Pd2As in Cmc2_1 ((001)-plane biaxial strain: -3.6%) was studied in PET-MAD-S 1.6 (machine-learned potential), where its energy relative to the unstrained cell equals 15.63 meV/atom and its mean in-plane stress, positive in tension equals -4.568 GPa.
CsTlLi2Br4 in I-42m was studied in HSE06 hybrid DFT, where its calculated smallest direct gap equals 4.756 eV.
Within PBEsol+DMFT, D022 VAl3 is found to have a largest lasting moment of a d shell in the paramagnet of 0.151 μB, a largest instantaneous moment of a d shell of 1.843 μB and a mass enhancement of the quasiparticles of 1.253.
Within PET-OMat-S (machine-learned potential), CaHfN2 in R-3m (P2/m configuration) is found to have an energy relative to the R-3m order of 0.395 meV/atom.
Within DFT (PBEsol), NiCu3O6 in Cmmm (remark: doubtful; without LO-TO splitting) is found to have a highest zone-center phonon of 683 cm⁻¹.
InGaSSe in Pmn2_1 was studied in r2SCAN meta-GGA, where its electron effective mass equals 0.42 electron masses.
Within TM, PbGeAs2 in I-42d (remark: doubtful: it relaxed to a cell whose proportions differ from the given one's by over 8%) is found to have a volume of 25 Å³ per atom.
TiFe2Ga in P4/mmm was studied in DFT (PBEsol), where its magnetocrystalline anisotropy per volume (positive for an easy axis) equals 0.105 MJ/m³, its orbital moment of the most magnetic element equals 0.022 μB, its Poisson's ratio (Hill average) equals 0.292, its longitudinal speed of sound in a polycrystal equals 6.459 km/s, its transverse speed of sound in a polycrystal equals 3.501 km/s and its elastic Debye temperature equals 509.8 K.
Within DFT (PBEsol), FeCu2Ga in P4/mmm is found to have a calculated band gap of 0.0 eV.
Within DFT (PBEsol), TaRu7 in Fm-3m is found to have a volume of 14 Å³ per atom.
MgAl2P2 in P63/mmc (on the lattice of MgIn2P2) was studied in PET-OMAD-S (machine-learned potential), where its shear modulus (Hill average) equals 25.60 GPa, its Young's modulus (Hill average) equals 62.83 GPa, its elastic constant C11 equals 87.04 GPa, its elastic constant C12 equals 25.48 GPa, its elastic constant C13 equals 7.68 GPa and its elastic constant C33 equals 90.31 GPa.
Within r2SCAN meta-GGA, MnFePt3Ni3 in C2/m is found to have a bulk modulus of 213 GPa.
Within r2SCAN meta-GGA, ScNbRuIn in P4mm (+0.8% uniaxial deformation along [100]) is found to have a density of states within about 0.2 eV of the Fermi level of 0.756 states/eV per atom, a mean Fermi velocity of 2.486 10⁵ m/s, an energy relative to the unstrained cell of 0.703 meV/atom and a uniaxial stress, positive in tension of 1.607 GPa.
In the lab, KO (Cmce) shows a = 6.736, b = 7.001, c = 6.479 Å (diffraction, on the paper's own axes). In the lab, unstrained KO (Cmce) shows a density of 2.4 g/cm³. KO in Cmce (-0.75% uniaxial deformation along [100]) was studied in HSE06 hybrid DFT, where its lattice constant a equals 6.695 Å, its lattice constant b equals 7.012 Å, its lattice constant c equals 6.525 Å, its density equals 2.390 g/cm³, its mean distance to the nearest neighbour equals 2.087 Å and its shortest distance from O to its first shell of neighbours equals 1.492 Å.
HoMn2 in Fd-3m was studied in PBEsol+DMFT (remark: 4f levels left out), where its calculated band gap equals 0.0 eV.
AgNCO in R3m was studied in HSE06 hybrid DFT, where its calculated band gap equals 3.2 eV.
TlOI in Pmmn was studied in LDA (VWN), where its calculated band gap equals 0.0 eV.
Within r2SCAN+D3(BJ), C4H4GaI3N2 in P-1 is found to have a longest distance from C to its first shell of neighbours of 1.083 Å.
Within r2SCAN meta-GGA, MgCo2AsP in Fmm2 (Fmm2 configuration) is found to have a density of 5.955 g/cm³, a mean distance to the nearest neighbour of 2.354 Å, a lattice constant a of 5.485 Å, a lattice constant b of 16.38 Å and a lattice constant c of 9.237 Å.
Sr2Fe2BiSbN in Cm was studied in PET-OMat-S (machine-learned potential), where its volume equals 22 Å³ per atom.
H2Ca2O3 in P-3m1 was studied in r2SCAN+rVV10, where its calculated band gap equals 4.5 eV.
AgBC4N4 in P-43m (-0.8% biaxial strain in the (001) plane) was studied in r2SCAN meta-GGA, where its onset of strong absorption (10 per μm) equals 4.570 eV, its reflectance at 589 nm equals 6.597 %, its refractive index at 589 nm equals 1.691, its extinction coefficient at 589 nm equals 0.000, its refractive index at 193 nm equals 1.593 and its extinction coefficient at 193 nm equals 0.006.
NaAu3VTe4 in P-43m was studied in r2SCAN+SOC, where its calculated band gap equals 0.0 eV.
Within DFT (PBEsol), Ti2Rh2ZnCu in C2/m is found to have a density of states within about 0.2 eV of the Fermi level of 0.665 states/eV per atom.